When PbLa<sub>2</sub>I<sub>2</sub> (R-3m) (ε<sub>biax</sub> = -1% in the (001) plane) is calculated with r2SCAN+rVV10, the atomic volume is 40.1 Å3/atom.
We ran DFT-PBEsol on TiScO<sub>3</sub> (Pmn2<sub>1</sub>) and found that its atomic volume is 9.6 Å3/atom.
We ran DFT-PBEsol on Li<sub>14</sub>P<sub>2</sub>N<sub>6</sub>O<sub>3</sub> (P-3) (ε<sub>biax</sub> = +2.4% in the (0001) plane) and found that its atomic volume is 9.1 Å3/atom.
We ran PET-OMat-S (machine-learned potential) on Co<sub>6</sub>TiGe<sub>6</sub> (P6/mmm) (uniaxial strain ε = -0.75% along [0001]) and found that its atomic volume is 12.9 Å3/atom.
When YLaAg<sub>2</sub>S<sub>4</sub> (I-4m2) is calculated with DFT-HSE06, the atomic volume is 23.9 Å3/atom.
We ran LAK on InGaBi2 (P-4m2) and found that its atomic volume is 38.4 Å3/atom.
When RuGe (Pnma) is calculated with DFT-PBEsol, the atomic volume is 14.5 Å3/atom.
We ran DFT-PBEsol on Au<sub>2</sub>NiPd<sub>3</sub> (P4/mmm) (ISPIN = 1) and found that its atomic volume is 14.6 Å3/atom.
When AlAu<sub>2</sub>Ti (P4/mmm) is calculated with DFT-PBEsol, the atomic volume is 16.2 Å3/atom.
When MgPb<sub>3</sub>Se<sub>4</sub> (R-3m) (uniaxial strain ε = +1.5% along [1-100]) is calculated with DFT-PBEsol, the atomic volume is 26.5 Å3/atom.
We ran DFT-r2SCAN on TiMgO<sub>3</sub> (Cmcm) and found that its atomic volume is 9.7 Å3/atom. In experiments on TiMgO3 (R-3), the volume is 10.26 Å³/atom (diffraction).
We ran DFT-HSE06 on ZnSiSe (P3m1) and found that its atomic volume is 18.5 Å3/atom.
When Lu3O (P63/mcm) is calculated with SevenNet-0 (machine-learned potential), the atomic volume is 23.1 Å3/atom.
We ran PET-OMat-S (machine-learned potential) on CoSrF<sub>6</sub> (R-3m) and found that its atomic volume is 12.8 Å3/atom.
When Zr<sub>3</sub>Pb<sub>4</sub>O<sub>10</sub> (I4/mmm) is calculated with DFT-PBEsol, the atomic volume is 14.7 Å3/atom.
When WSrBa<sub>2</sub>O<sub>6</sub> (C2/m) (ε<sub>biax</sub> = +1.5% in the (010) plane) is calculated with PET-OMAD-S (machine-learned potential), the atomic volume is 15.9 Å3/atom.